Calculated properties

BaTi2F10 [C2/c], at 300 K / r²SCAN / median phonon MFP for thermal transport 5.2 nm / median velocity of the phonons responsible for heat conduction 2.1 km/s / median lifetime of heat-carrying phonons 2.1 ps
hexagonal tungsten silicide [P6$_2$22] / HSE / ε$_{inf}$ 23.8 / refractive index n 4.88 / birefringence Δn 0.124 / normal-incidence reflectance below the band gap 0.436 / α$_e$ 8.44 Å³ per formula unit [experiment: WSi2 (C11b, I4/mmm): refractive index 1.073 (single crystal, at 193.7 nm, along c, reflectivity and ellipsometry)]
monoclinic neodymium orthoniobate [C2/c], hole transport / r2SCAN with spin–orbit coupling / (PF/τ)_max (300 K) 14 ×10¹⁰ W/(m K² s) / (PF/τ)_max (600 K) 26 ×10¹⁰ W/(m K² s) / (PF/τ)_max (900 K) 32 ×10¹⁰ W/(m K² s)
NiAs-type SnPt [P6$_3$/mmc] / r²SCAN / rms atomic displacement of platinum per Cartesian direction at 298 K 0.082 Å / rms atomic displacement of tin per Cartesian direction at 298 K 0.081 Å
YTiSi2O7 [C2] / r2SCAN+U and HSE06 / highest infrared-active longitudinal optical mode frequency 1107 cm-1
monoclinic potassium acid oxalate [P2$_1$/c] / r2SCAN+rVV10 (remark: without LO-TO splitting) / highest Γ-point phonon frequency 2308 cm-1
6H-zinc(II) selenide / r²SCAN / maximum phonon frequency 249 cm-1 / highest LO phonon frequency at Γ 249 cm-1 / phonon band centre 154 cm-1 / Debye temperature from the mean phonon frequency 295 K / maximum phonon gap 0 cm-1 / zero-point energy (ZPE) 28.6 meV atom⁻¹ [experiment: ZnSe (F-43m): Debye temperature 278.5 K (from elastic constants, ultrasonic elastic constants at low temperature); ZnSe (cubic, F-43m): zone-centre LO phonon 252 cm⁻¹ (bulk)]
BiIn2Se4 [P4/nnc] / r2SCAN+rVV10 / rms atomic displacement of bismuth per Cartesian direction at 0 K 0.038 Å / rms atomic displacement of indium per Cartesian direction at 0 K 0.044 Å / rms atomic displacement of selenium per Cartesian direction at 0 K 0.047 Å
monoclinic PdSmKO$_3$ [C2/m], temp. 300 K / r²SCAN / a-axis lattice thermal conductivity 5.3 W/(m K) / lattice thermal conductivity κ$_l$ in the b direction 5.2 W/(m K) / lattice thermal conductivity along [001] 1.7 W/(m K)
Ga-1212 GaCu$_2$EuSr$_2$O$_7$, temp. 600 K / r²SCAN / size of cubic forces relative to harmonic forces in per cent for classical thermal motion 27 / four-phonon scattering as a percentage of all scattering of heat-carrying phonons 15 / percentage of κ$_{lat}$ carried by phonon coherences 31
Ga2TeSe2 [Cc] / r2SCAN and r2SCAN+rVV10 (remark: signs depend on the cell's orientation) / electro-optic coefficient r$_{33}$ 4.77 pm/V / electro-optic coefficient r$_{13}$ -3.58 pm/V / electro-optic coefficient r$_{11}$ 3.16 pm/V / electro-optic coefficient r$_{51}$ -1.76 pm/V / electro-optic coefficient r$_{42}$ -1.51 pm/V / electro-optic coefficient r$_{23}$ -1.29 pm/V
MgGaAlTe3Se [P1], at 300 K / r2SCAN+rVV10 / phonon frequency below which 50% of the heat is carried 34 cm-1 / phonon frequency below which 90% of the heat is carried 73 cm-1
tetragonal Al$_2$Os [I4/mmm], temp. 600 K / r²SCAN / median phonon MFP for thermal transport 28 nm / median velocity of the phonons responsible for heat conduction 3.3 km/s / median lifetime of heat-carrying phonons 8.0 ps
TlScMo2O8 [P-3m1], electrons / HSE06 with spin–orbit coupling / Seebeck coefficient at 300 K and a carrier concentration of 1e+18 cm⁻³ -647 uV/K / Seebeck coefficient at 300 K and a carrier concentration of 1e+19 cm⁻³ -450 uV/K / Seebeck coefficient at 300 K and a carrier concentration of 1e+20 cm⁻³ -255 uV/K / Seebeck coefficient at 300 K and a carrier concentration of 1e+21 cm⁻³ -75 uV/K
tetragonal RuSrO$_4$ [I4$_1$/amd] / r²SCAN / rms atomic displacement of strontium per Cartesian direction at 298 K 0.109 Å / rms atomic displacement of ruthenium per Cartesian direction at 298 K 0.106 Å / rms atomic displacement of oxygen per Cartesian direction at 298 K 0.143 Å
monoclinic tantalum triselenide [P2$_1$/m] / r2SCAN with spin–orbit coupling (remark: The undoped crystal's own electrons and holes change the coefficient by 10 μV/K or more up to 10²⁰ per cm³ at 300 K, up to 10²¹ at 600 K and up to 10²¹ at 900 K, and the second set's often at heavier doping and lower temperature too. Those values hang on the overlap, and on giving electrons and holes the same relaxation time. r2SCAN can close a real gap. HSE06 gives these bands no gap) / intrinsic Seebeck coefficient along the least conductive principal axis at 300 K 58 uV/K / intrinsic Seebeck coefficient along the least conductive principal axis at 600 K 26 uV/K / intrinsic Seebeck coefficient along the least conductive principal axis at 900 K 12 uV/K